Within HSE06, ceria (cerium(IV) oxide) (-1.5% uniaxial strain along [001]) is found to have a calculated band gap of 3.51 eV. In the lab, unstrained CeO2 (Fm-3m) shows an optical gap of 3.25 eV (from O 2p to Ce 4f states, at an unstated temperature, by diffuse reflectance).
Within RS-DDH, BiGaSO6 (P312) is found to have a calculated band gap of 4.15 eV.
Ti2AgNiAl2 (P-6m2) was studied in r²SCAN, where its density equals 5.790 g/cm³, its mean distance to the nearest neighbour equals 2.552 Å, its lattice constant a equals 4.350 Å, its lattice constant c equals 5.534 Å and its mean distance from the Ag site to its 11 nearest neighbours equals 2.770 Å.
TaZr2TiN4 (Pmm2) was studied in PBEsol+DMFT, where its largest lasting moment of a d shell in the paramagnet equals 0.082 μB, its largest instantaneous moment of a d shell equals 1.424 μB and its mass enhancement of the quasiparticles equals 1.043.
Ag2Zn2AlGaTe6 (P1) was studied in r2SCAN+D4, where its formation energy equals -0.41 eV per atom.
L12 ZnPt3 (Pm-3m) was studied in GGA-PBEsol (remark: doubtful), where its density of states within about 0.2 eV of the Fermi level equals 0.895 states/eV per atom and its mean Fermi velocity equals 4.086 10⁵ m/s.
Ca3Ga2O6 (I4/mmm) was studied in GGA-PBEsol (remark: without LO-TO splitting), where its highest zone-center phonon frequency equals 690 cm⁻¹.
La3FeIn (P4mm) was studied in AM05, where its density of states within about 0.2 eV of the Fermi level equals 0.847 states/eV per atom.
C40 VSi2 (P6222) (-1% biaxial strain in the (11-20) plane) was studied in r²SCAN, where its lowest optical phonon at the zone centre (negative if imaginary) equals 157.6 cm⁻¹.
Within r2SCAN+D3(BJ), Sr2ZrPdO6 (Fm-3m) is found to have a volume of 12.9 Å³ per atom.
Sr2Cu3AgTe4 (C222) was studied in HSE06, where its calculated band gap equals 1.24 eV.
Within LAK, SrNi2Cu3 (P6/mmm) (remark: doubtful) is found to have a density of states within about 0.2 eV of the Fermi level of 0.535 states/eV per atom.
Within PET-OMat-S (machine-learned potential), HfV4Mo3 (P4/mmm) is found to have a formation energy of -0.01 eV per atom.
Within r²SCAN, Na2HfWO6 (R-3) is found to have a formation energy of -2.74 eV per atom.
MgCd3Te4 (P-4m2) (on the lattice of MgZn3Te4) was studied in PET-OMAD-S+D3(BJ) (machine-learned potential), where its lowest optical phonon at the zone centre (negative if imaginary) equals -42.85 cm⁻¹.
Pb2SiGe2 (Cm) was studied in GGA-PBEsol, where its density equals 6.857 g/cm³, its mean distance to the nearest neighbour equals 2.534 Å, its lattice constant a equals 22.58 Å, its lattice constant b equals 4.217 Å, its lattice constant c equals 6.200 Å and its β of the conventional cell equals 105.4 °.